Calculated properties

crystal, symmetry, case, method, remark, result, experiment
Nb3GaN, Cmcm, +1.6% biaxial strain in the (001) plane, DFT-HSE06, -, "near-Fermi-level density of states (DOS, window half-width ≈ 0.2 eV) 0.394 states/eV per atom; E(ε) − E(0) 9.078 meV atom⁻¹; mean in-plane stress σ∥ (positive = tensile) 6.066 GPa", -
RbMgBiCl6, P312, at 3 GPa, DFT-HSE06, -, calculated minimum direct band gap 4.984 eV; median energy of optical excitations 10.29 eV, -
BeCd₅S₂Te₄, P3m1, -, DFT-PBEsol, without LO-TO splitting, highest phonon wavenumber at q = 0 (without LO–TO splitting) 564 cm⁻¹, -
BaMgF4, Cmcm, +3% uniaxial strain along [010], DFT-PBEsol, -, E(ε) − E(0) 1.808 meV atom⁻¹; tension-positive uniaxial stress 1.695 GPa, -
CdZn₃Se₂Te₂, R3m, -, DFT-r2SCAN, -, average electron effective mass 0.11 m_0, -
NbRhAu, I4mm, -, DFT-HSE06, -, calculated energy gap 0.00 eV, -
Mg₂TiO₄ (magnesium orthotitanate), Imma, at 8 GPa, MACE-MPA-0 (machine-learned potential), -, average volume per atom 10.5 Å3/atom, -
rock-salt tin monosulfide, Fm3̄m, -, MACE-MPA-0 (machine-learned potential), -, incompressibility 58 GPa, "SnS (Pnma): bulk modulus = 38.68 GPa (polycrystal, 97% dense, ultrasonic speeds)"
InGeP, P6₃mc, -4.5% biaxial strain in the (11-20) plane, DFT-r2SCAN, -, "near-Fermi-level density of states (DOS, window half-width ≈ 0.2 eV) 0.314 states/eV per atom", -
Pt3AuPd2Cu6, I4mm, -1.5% biaxial strain in the (100) plane, PET-OMat-S (machine-learned potential), -, E(ε) − E(0) 3.991 meV atom⁻¹; mean in-plane stress σ∥ (positive = tensile) -3.197 GPa, -
WAl8, I4/mmm, "+2% biaxial strain in the (001) plane, other dimensions held", DFT-HSE06, -, calculated energy gap 0.00 eV, -
MnCu₅, Cmmm, -, PET-OMat-S (machine-learned potential), -, average volume per atom 12.2 Å3/atom, -